First-principles data

| Crystal | Space group | System | Functional | Remark | Result | measured |
|---|---|---|---|---|---|---|
| ZnLaSn | I4/mmm | - | SevenNet-0 (machine-learned potential) | - | volume per atom 27 Å³ per atom | - |
| ordered CuAl0.5In0.5W2O8 | C2 | - | LDA+U | doubtful | harmonic mean of the directional hole effective masses 3.452 m_0 | - |
| LaRuC2 | Amm2 | - | PBEsol+DMFT | - | largest persistent d-electron local moment in the paramagnet 0.078 μ_B; maximum equal-time d-shell moment 1.537 μ_B; m*/m_band 1.101 | - |
| BaLuPd2Ga2 | P-3m1 | - | PBEsol | without LO-TO splitting | highest phonon wavenumber at q = 0 (without LO–TO splitting) 186 cm-1 | - |
| Pt | - | - | LDA | - | volume per atom 15 Å³ per atom | volume 15.09 Å³/atom (diffraction) |
| tetragonal WO3 | P4/ncc | -2% biaxial strain in the (001) plane | PBEsol | - | volume per atom 13 Å³ per atom | unstrained WO3 (P4/ncc): volume 13.74 Å³/atom (diffraction) |
| TaNbCu3In3 | P4mm | - | r2SCAN | without LO-TO splitting | highest phonon wavenumber at q = 0 (without LO–TO splitting) 225 cm-1 | - |
| AlPSe4 | I-4 | - | MACE-MPA-0 (machine-learned potential) | - | K0 18 GPa | - |
| Sc2SnS4 | C2/m | - | r2SCAN+SOC | - | volume per atom 24 Å³ per atom | - |
| LuAlTa2O8 | P2/m | - | RS-DDH | - | theoretical minimum vertical band gap 4.437 eV | - |
| Ti4N | Pm-3m | with the lattice vectors of Zr4N | LAK | - | magnetic moment 0.2 Bohr magnetons per atom | - |
| ZrPt2S2Te4 | P3m1 | - | LDA | - | average DOS within approximately ±0.2 eV of the Fermi level 0.390 states/eV per atom | - |